tetragonal HfCo2Si [P4/mmm] (+1% uniaxial strain along [110], other dimensions held) was studied in CHGNet 0.3.0 (machine-learned potential) (remark: doubtful: it relaxed to a cell whose proportions differ from the given one's by over 8%), where its energy relative to the unstrained cell equals 1.042 meV/atom and its uniaxial stress, positive in tension equals 2.486 GPa.
tetragonal Fe2CoNi [P4mm] (+1.5% uniaxial strain along [110]) was studied in MEAM (force field), where its volume equals 11.6 Å³/atom.
Within PBE, Nb2O5 [Pbam] is found to have a volume of 17.8 Å³/atom. In the lab, Nb2O5 (C2/c) shows a volume of 11.91 Å³/atom (diffraction).
cubic perovskite rubidium trifluorozincate was studied in PBE, where its volume equals 14.8 Å³/atom. Experimentally, RbZnF3 (P63/mmc) has a volume of 14.50 Å³/atom (diffraction).